Simulation summary

Cu₈SnSi (P4/m, No. 83) / r2SCAN meta-GGA / largest normal-mode wavenumber at the simulation cell's Brillouin-zone center: 288.7 cm^-1 / alloy formation enthalpy from the I4/m parent compounds Cu₄Si and Cu₄Sn: 5.541 meV/atom
Ag₂CuSbS₄ (I4̄2m, No. 121) / PBEsol+D3(BJ) / DOS within ~0.2 eV of EF: 0.083 states/eV per atom
YGaAl₂N₄ (Pmm2, No. 25) / optPBE-vdW / computed direct gap Eg,dir: 2.607 eV
BAl3P3Sb (Amm2) / GGA-PBEsol / lowest q = 0 optical phonon frequency ν_opt (minus sign if imaginary): 80.92 cm^-1
Zr₃MnO (Pm3̄m, No. 221) / PBEsol+U (remark: doubtful) / cell volume per atom: 17.4 Å³ per atom
Cs2RbMg3H9 (R-3m), -3% uniaxial strain along [11-20], other dimensions held / GGA-PBEsol (remark: without LO-TO splitting) / highest optical phonon frequency at Γ: 1329 cm^-1
ScInSe₂ (Amm2, No. 38) / GGA-PBEsol / ΔHf: -1.01 eV per atom
Na₂Fe₂OSe₂ (I4/mmm, No. 139) / HSE06 hybrid DFT (remark: doubtful) / computed band gap: 1.67 eV
RbCrF₆ (R3̄, No. 148), (0001) plane strained biaxially by -1.2% / GGA-PBEsol / cell volume per atom: 15.1 Å³ per atom
SrCu₂Se₂ (P3̄m1, No. 164) / RPA@r²SCAN / ΔHf: -1.05 eV per atom
TlGaF₆ (R3̄, No. 148) / PET-MAD-S 1.6 (machine-learned potential) / cell volume per atom: 13.3 Å³ per atom
NbMo₂Si₆ (C222, No. 21), +2% biaxial strain parallel to (001), zero out-of-plane strain / DFT-LDA / DOS within ~0.2 eV of EF: 0.297 states/eV per atom
A15 Nb3Sn (Pm-3n), +1% uniaxial strain along [111] / MACE-MPA-0 (machine-learned potential) / cell volume per atom: 19.1 Å³ per atom; vs observed: unstrained Nb3Sn (Pm-3n): volume 18.64 Å³/atom (diffraction)
Zn2SnSe4 (I-4), at 3 GPa / r2SCAN meta-GGA (remark: without LO-TO splitting) / highest optical phonon frequency at Γ: 256 cm^-1
Pb4CGe3 (P-4m2), +1.5% biaxial strain in the (001) plane / r2SCAN meta-GGA (remark: without LO-TO splitting) / highest optical phonon frequency at Γ: 369 cm^-1
CsCl-type potassium hydride (Pm3̄m, No. 221) / DFT-LDA / average electronic part of the relative permittivity: 3.410 / mean long-wavelength refractive index: 1.847 / signed birefringence (nε − nω): 0.000; vs observed: KH (Fm-3m): refractive index 1.453 (at 589 nm, 298 K)
BaPtZnIn (R3m, No. 160), under uniaxial strain of +0.75% in the [0001] direction / PET-OMAD-S (machine-learned potential) (remark: without LO-TO splitting) / highest optical phonon frequency at Γ: 184 cm^-1
Ag₂CuAl (P4mm, No. 99) / TM / ΔHf: -0.06 eV per atom
InGaPAs (Pmm2, No. 25) / HSE06 hybrid DFT / computed direct gap Eg,dir: 1.124 eV
AlBN₂ (Pmc2₁, No. 26), (001) plane strained biaxially by -1% / CHGNet 0.3.0 (machine-learned potential) / cell volume per atom: 8.1 Å³ per atom
Ba₂Mg₃In (R3̄m, No. 166) / r²SCAN+SOC / DOS within ~0.2 eV of EF: 0.801 states/eV per atom
HfAlC2 (P4/mmm), +2.4% uniaxial strain along [001] / WC / lowest q = 0 optical phonon frequency ν_opt (minus sign if imaginary): 122.4 cm^-1
silver indium sulfide (Pmn2₁, No. 31) / rev-vdW-DF2 / cell volume per atom: 25.4 Å³ per atom; vs observed: AgInS2 (R-3m): volume 19.76 Å³/atom (diffraction)
MgCd₂HgSe₄ (I4̄2m, No. 121), +2.4% biaxial strain parallel to (001), zero out-of-plane strain / r2SCAN meta-GGA (remark: without LO-TO splitting) / highest optical phonon frequency at Γ: 256 cm^-1
Na₂AgBi (Cmcm, No. 63) / GGA-PBEsol / computed band gap: 0.38 eV
ZnCdTe2 (P-4m2), 1 + 1 superlattice / PET-OMat-S (machine-learned potential) / cell volume per atom: 32.8 Å³ per atom
lithium hexafluorotitanate (P3̄1m, No. 162) / PET-MAD-S 1.6+D3(BJ) (machine-learned potential) / cell volume per atom: 9.9 Å³ per atom; vs observed: Li2TiF6 (P42/mnm): volume 10.64 Å³/atom (diffraction)
C6N4 (P21/c), at 1.5 GPa / HSE06+D3(BJ) / computed band gap: 2.98 eV
WZ gallium arsenide, shear strain of +2.25% between the [0001] and [112̄0] directions / MS-B86bl / computed direct gap Eg,dir: 0.485 eV; vs observed: unstrained GaAs (F-43m): band gap 1.42 eV (300 K, bulk)
lead metaniobate (C2/m, No. 12), (001) plane strained biaxially by -1.5% / r²SCAN+rVV10 / energy relative to the unstrained structure: 3.967 meV/atom / average of the two in-plane principal stresses (tension taken as positive): -2.875 GPa
NaInRuH₆ (P312, No. 149) / GGA-PBEsol / lowest q = 0 optical phonon frequency ν_opt (minus sign if imaginary): 100.9 cm^-1 / average electronic part of the relative permittivity: 4.819 / mean long-wavelength refractive index: 2.195 / signed birefringence (nε − nω): -0.622
Rb₂Pd₃Se₄ (Fmmm, No. 69) / SevenNet-l3i5 (machine-learned potential) / ΔHf: -0.73 eV per atom